optPBE-vdW predicts that YLuHgO2 (space group I4mm) has a density of electronic states g(E) within roughly 0.2 eV on either side of the Fermi level of 0.218 states/eV per atom.
DFT (r2SCAN) predicts that BRu (space group P6_3/mmc) has a density of electronic states g(E) within roughly 0.2 eV on either side of the Fermi level of 0.237 states/eV per atom, a ⟨vF⟩ of 7.173 10⁵ m/s, a ħω_p (directional average) of 5.711 eV, a ħω_p,ab of 6.698 eV, a ħω_p,c of 2.848 eV and a ρ0λ averaged over transport directions of 11.12 10⁻¹⁶ Ω m².
LDA (VWN) predicts that rutile-type O2Ta has a density of electronic states g(E) within roughly 0.2 eV on either side of the Fermi level of 0.411 states/eV per atom.
Experiment gives MnCoGe (hexagonal Ni2In-type, P63/mmc) an ordered moment of 2.4 μB (for Mn, NMR). hybrid DFT (HSE06) predicts that hexagonal MnCoGe (space group P63/mmc) (+0.8% biaxial strain in the (10-10) plane) has a density of electronic states g(E) within roughly 0.2 eV on either side of the Fermi level of 0.328 states/eV per atom, a spin polarization near EF of -20.77 %, a highest spin moment of any atom of 3.990 μ_B, a strain energy per atom of 1.187 meV per atom and an average in-plane stress (tensile positive) of 1.668 GPa.
DFT (r2SCAN) predicts that BaPt2Zn2 (space group I4/mmm) ([100], [001] shear strain component = +1.12%) has a density of electronic states g(E) within roughly 0.2 eV on either side of the Fermi level of 0.339 states/eV per atom, a strain energy per atom of 0.319 meV per atom and a tangential stress of 0.429 GPa.
AM05 gives RuV4W (space group Cmmm) ((001) in-plane biaxial strain of -3%) a density of electronic states g(E) within roughly 0.2 eV on either side of the Fermi level of 0.502 states/eV per atom.
hybrid DFT (HSE06) gives Cu2Pd2Sn (space group I4mm) a density of electronic states g(E) within roughly 0.2 eV on either side of the Fermi level of 0.269 states/eV per atom.
hybrid DFT (HSE06) gives Sc3Ni2Zn (space group P4/mmm) (-2.4% biaxial strain in the (100) plane) a density of electronic states g(E) within roughly 0.2 eV on either side of the Fermi level of 0.489 states/eV per atom, a strain energy per atom of 7.702 meV per atom and an average in-plane stress (tensile positive) of -3.546 GPa.
LDA (VWN) predicts that MoTi3 (space group Immm) has a density of electronic states g(E) within roughly 0.2 eV on either side of the Fermi level of 1.344 states/eV per atom and a ⟨vF⟩ of 2.680 10⁵ m/s.
SCAN+rVV10 gives Au5Mo (space group Cmmm) (remark: not the ground state) a density of electronic states g(E) within roughly 0.2 eV on either side of the Fermi level of 0.492 states/eV per atom, a spin polarization near EF of 7.49 % and a highest spin moment of any atom of 2.331 μ_B.
DFT (PBEsol) predicts that AlHgSc2 (space group Fm-3m) has a density of electronic states g(E) within roughly 0.2 eV on either side of the Fermi level of 0.876 states/eV per atom and a ⟨vF⟩ of 2.621 10⁵ m/s.
DFT (PBEsol) predicts that InRh2NiC (space group P4/mmm) (on the lattice of MgRh2NiC) has a density of electronic states g(E) within roughly 0.2 eV on either side of the Fermi level of 0.700 states/eV per atom and a highest spin moment of any atom of 0.000 μ_B.
r2SCAN-L gives Al5IrNi2Ru2 (space group P4mm) (uniaxial [100] strain of +3%) a density of electronic states g(E) within roughly 0.2 eV on either side of the Fermi level of 0.421 states/eV per atom.
DFT (PBEsol) predicts that CrRh4 (space group I4/m) (uniaxial [100] strain of +1%) has a density of electronic states g(E) within roughly 0.2 eV on either side of the Fermi level of 1.135 states/eV per atom, a spin polarization near EF of 10.18 %, a highest spin moment of any atom of 1.579 μ_B, a strain energy per atom of 1.371 meV per atom and a tension-positive uniaxial stress of 3.317 GPa.
hybrid DFT (HSE06) predicts that CaSiZn (space group P6_3/mmc) has a density of electronic states g(E) within roughly 0.2 eV on either side of the Fermi level of 0.111 states/eV per atom.
vdW-DF2 predicts that BaCoP2Pt (space group I-4m2) (keeping the BaCoNiP2 lattice) has a density of electronic states g(E) within roughly 0.2 eV on either side of the Fermi level of 0.688 states/eV per atom, a spin polarization near EF of 12.85 % and a highest spin moment of any atom of 1.071 μ_B.
WC gives Au2BaSn2 (space group I4/mmm) a density of electronic states g(E) within roughly 0.2 eV on either side of the Fermi level of 0.465 states/eV per atom.
HSE12 predicts that AgCu (space group Fd-3m) (remark: doubtful) has a density of electronic states g(E) within roughly 0.2 eV on either side of the Fermi level of 0.242 states/eV per atom.
TM predicts that Pt3Sn2Sr (space group P6/mmm) has a density of electronic states g(E) within roughly 0.2 eV on either side of the Fermi level of 0.608 states/eV per atom.
hybrid DFT (HSE06) gives Co2VSi2 (space group I4/mmm) a density of electronic states g(E) within roughly 0.2 eV on either side of the Fermi level of 0.351 states/eV per atom, a Hill shear modulus of 91.15 GPa, a VRH Young's modulus of 239.3 GPa, an elastic modulus C11 of 315.7 GPa, an elastic modulus C12 of 155.6 GPa and an elastic modulus C13 of 144.5 GPa.
Experiment gives BaMn2Sb2 (I4/mmm) an ordered moment of 3.83 μB (for Mn, at 6 K, by neutron diffraction, on a single crystal). DFT (PBEsol) gives BaMn2Sb2 (space group I4/mmm) (+3% uniaxial strain along [100]) (remark: not the ground state) a density of electronic states g(E) within roughly 0.2 eV on either side of the Fermi level of 0.877 states/eV per atom, a spin polarization near EF of -44.38 %, a highest spin moment of any atom of 3.489 μ_B, a strain energy per atom of 3.834 meV per atom and a tension-positive uniaxial stress of 1.732 GPa.
optB88-vdW predicts that HfSeTe (space group P3m1) (at 1.5 GPa) has a density of electronic states g(E) within roughly 0.2 eV on either side of the Fermi level of 0.165 states/eV per atom and a ⟨vF⟩ of 3.261 10⁵ m/s.
DFT (PBEsol) predicts that Al2Ca2Cd3Ga2Zn (space group C2) ([001], [010] shear strain component = +1.5%) has a density of electronic states g(E) within roughly 0.2 eV on either side of the Fermi level of 0.328 states/eV per atom, a strain energy per atom of 0.426 meV per atom and a tangential stress of 0.463 GPa.
DFT (r2SCAN) gives AlHfNb (space group Imma) a density of electronic states g(E) within roughly 0.2 eV on either side of the Fermi level of 0.880 states/eV per atom.